At the r²SCAN level, WTa5Cr2N8 [C2/m] (spins ferromagnetic) (remark: doubtful) shows a volume of 10 Å³ per atom. Measurements on TiS2 (C2/m) find a volume of 39.12 Å³/atom (diffraction). According to r2SCAN+rVV10, TiS2 [P63/mmc] has a volume of 20 Å³ per atom. According to PET-OMat-S (machine-learned potential), Ag5NiSn2 [Pm] has a volume of 18 Å³ per atom. According to GGA-PBE, W2MoGeSi5 [Cm] has a volume of 14 Å³ per atom. Experiment gives unstrained CdS (F-43m) a volume of 24.81 Å³/atom (diffraction). At the PBEsol+D3 level, CdS [P63/mmc] (+1% biaxial strain in the (11-20) plane) shows a volume of 20 Å³ per atom. Experiment gives HfGeO4 (I41/a) at ambient pressure a volume of 10.34 Å³/atom (diffraction). At the GGA-PBEsol level, scheelite HfGeO4 (at 20 GPa) shows a volume of 9 Å³ per atom. In the lab, CoB (Pnma) shows a volume of 7.86 Å³/atom (diffraction). According to SevenNet-l3i5 (machine-learned potential), CoB [Pnma] has a volume of 8 Å³ per atom. At the PET-MAD-S 1.6 (machine-learned potential) level, ordered PbHg2S1.5Te1.5 [P3m1] shows a volume of 34 Å³ per atom. At the r²SCAN level, beta′-TiNi2Al shows a volume of 12 Å³ per atom. Experimentally, ScFe2 (Fd-3m) has a volume of 14.53 Å³/atom (diffraction). At the GGA-PBE level, C15 ScFe2 shows a volume of 14 Å³ per atom. As measured, NiAl (Pm-3m) has a volume of 11.96 Å³/atom (diffraction). According to GGA-PBE, B2 NiAl [Pm-3m] has a volume of 12 Å³ per atom. According to GGA-PBE, Ti4NbN5 [I4/m] has a volume of 10 Å³ per atom. According to GGA-PBEsol, ordered Na0.5Li0.5SbSe2 [Cm] has a volume of 24 Å³ per atom. Experimentally, unstrained WS2 (P63/mmc) has a volume of 17.68 Å³/atom (diffraction). According to CHGNet 0.3.0+D3(BJ) (machine-learned potential), WS2 [P63/mmc] (+2% biaxial strain in the (0001) plane) has a volume of 18 Å³ per atom. At the GGA-PBE level, ordered SrHf0.5Ti0.5O3 [P4/mmm] (at 5 GPa) shows a volume of 13 Å³ per atom. According to DFT-LDA, RuNiSi2 [P21] (-0.8% biaxial strain in the (100) plane) has a volume of 12 Å³ per atom. Measurements on YAlO3 (P63/mmc) find a volume of 12.34 Å³/atom (diffraction). At the GGA-PBE level, YAlO3 perovskite shows a volume of 10 Å³ per atom. At the GGA-PBEsol level, ordered Ca0.5Sr0.5ZrO3 [Amm2] shows a volume of 14 Å³ per atom. At the PET-OMAD-S (machine-learned potential) level, Ta2WPtSi4 [Pm] (-1.5% uniaxial strain along [010]) shows a volume of 15 Å³ per atom. At the PET-OMat-S+D3(BJ) (machine-learned potential) level, SrTe2 [Pa-3] shows a volume of 40 Å³ per atom. As measured, PbAl2O4 (Ama2) has a volume of 14.14 Å³/atom (diffraction). At the GGA-PBE level, PbAl2O4 [Ama2] shows a volume of 15 Å³ per atom. According to PET-MAD-S 1.6 (machine-learned potential), MgCu4Sn [F-43m] has a volume of 14 Å³ per atom. Measurements on Zr3O (R-3c) find a volume of 17.83 Å³/atom (diffraction). At the DFT-LDA level, Zr3O [P6322] shows a volume of 17 Å³ per atom. At the PBE+U level, Cu2Cr6B4O17 [Cm] shows a volume of 13 Å³ per atom.